{"formula": "TiSc2N3", "sg": "C2/m, monoclinic", "case": "spin-orbit: if heavy", "xc": "linear response in r²SCAN", "electron-phonon coupling strength": 0.36}
{"formula": "ReZrGe", "sg": "P-62m, hexagonal", "xc": "linear response in r²SCAN", "electron-phonon coupling strength": 0.28}
{"formula": "rock salt niobium monocarbide", "sg": "Fm-3m, cubic", "xc": "linear response in r²SCAN", "electron-phonon coupling strength": 1.00, "experiment": "electron–phonon coupling constant 0.72"}
{"formula": "InNb4C2", "sg": "Cmcm, orthorhombic", "xc": "linear response in r²SCAN", "electron-phonon coupling strength": 0.55}
{"formula": "Ca2GaSi3", "sg": "Imm2", "xc": "linear response in r²SCAN", "electron-phonon coupling strength": 0.57}
{"formula": "AlRhSc2", "sg": "Fm-3m, cubic", "case": "spin-orbit: if heavy", "xc": "linear response in r²SCAN", "electron-phonon coupling strength": 0.36}
{"formula": "Ti3CAs", "sg": "Cmcm, orthorhombic", "xc": "linear response in r²SCAN", "electron-phonon coupling strength": 0.30}
{"formula": "Y2ZrN3", "sg": "P-3m1", "xc": "linear response in r²SCAN", "electron-phonon coupling strength": 0.42}
{"formula": "Pr4Pb2I3", "sg": "P-3m1, trigonal", "xc": "linear response in r²SCAN", "electron-phonon coupling strength": 0.30}
{"formula": "In3Sr4", "sg": "R-3, rhombohedral", "xc": "linear response in r²SCAN", "electron-phonon coupling strength": 0.59}
{"formula": "Nb3BeC", "sg": "Cmcm", "xc": "linear response in r²SCAN", "electron-phonon coupling strength": 0.36}
{"formula": "Y8C3O", "sg": "R-3m, rhombohedral", "xc": "linear response in r²SCAN", "electron-phonon coupling strength": 0.28}
{"formula": "Nb2Ge", "sg": "I4/mcm, tetragonal", "case": "spin-orbit: if heavy", "xc": "linear response in r²SCAN", "electron-phonon coupling strength": 0.72}
{"formula": "antiperovskite La3InO", "sg": "Pm-3m", "case": "spin-orbit: if heavy", "xc": "linear response in r²SCAN", "electron-phonon coupling strength": 0.33}
{"formula": "DyHfB4", "sg": "P6/mmm", "xc": "linear response in r²SCAN", "electron-phonon coupling strength": 0.28}
{"formula": "RuLaSi3", "sg": "I4mm, tetragonal", "xc": "linear response in r²SCAN", "electron-phonon coupling strength": 0.47}
{"formula": "SnNi3", "sg": "Pmmn, orthorhombic", "xc": "linear response in r²SCAN", "electron-phonon coupling strength": 0.142}
{"formula": "SmNi2Ge2", "sg": "I4/mmm", "case": "spin-orbit: if heavy", "xc": "linear response in r²SCAN", "electron-phonon coupling strength": 0.47}
{"formula": "Ti3GeO", "sg": "Cmcm", "case": "spin-orbit: if heavy", "xc": "linear response in r²SCAN", "electron-phonon coupling strength": 0.45}
{"formula": "InSnTe2", "sg": "R-3m", "xc": "linear response in PBEsol", "electron-phonon coupling strength": 0.79, "experiment": "Sn0.5In0.5Te (alloy, Fm-3m): electron–phonon coupling constant 0.7542 (doped, by McMillan's formula, McMillan formula from Tc and calorimetric Debye temperature)"}
{"formula": "Pr2Pd4P3", "sg": "I-4m2", "xc": "linear response in r²SCAN", "electron-phonon coupling strength": 0.21}
{"formula": "NbHfC2", "sg": "R-3m, rhombohedral", "xc": "linear response in r²SCAN", "electron-phonon coupling strength": 0.64}
{"formula": "Sn4Ni3", "sg": "C2/m, monoclinic", "xc": "linear response in r²SCAN", "electron-phonon coupling strength": 0.263}
{"formula": "Zr8C2N3", "sg": "C2/m, monoclinic", "xc": "linear response in r²SCAN", "electron-phonon coupling strength": 0.47}
{"formula": "Zn2Zr4O", "sg": "C2/m, monoclinic", "xc": "linear response in PBEsol", "electron-phonon coupling strength": 0.75}
{"formula": "Sc2TcGe2", "sg": "P4/mbm", "xc": "linear response in r²SCAN", "electron-phonon coupling strength": 0.64}
{"formula": "Cu2LiSi", "sg": "Fm-3m, cubic", "xc": "linear response in r²SCAN", "electron-phonon coupling strength": 0.28}
{"formula": "Tm4BS3", "sg": "Cmmm", "xc": "linear response in r²SCAN", "electron-phonon coupling strength": 0.24}
{"formula": "ZnSrBa", "sg": "P4/nmm, tetragonal", "xc": "linear response in r²SCAN", "electron-phonon coupling strength": 0.38}
{"formula": "OsTbB2", "sg": "Pnma, orthorhombic", "xc": "linear response in r²SCAN", "electron-phonon coupling strength": 0.60}
{"formula": "Cd3Zr2", "sg": "I4/mmm, tetragonal", "case": "spin-orbit: if heavy", "xc": "linear response in r²SCAN", "electron-phonon coupling strength": 0.68}
{"formula": "Sc4ZrN5", "sg": "I4/mmm", "xc": "linear response in r²SCAN", "electron-phonon coupling strength": 0.29}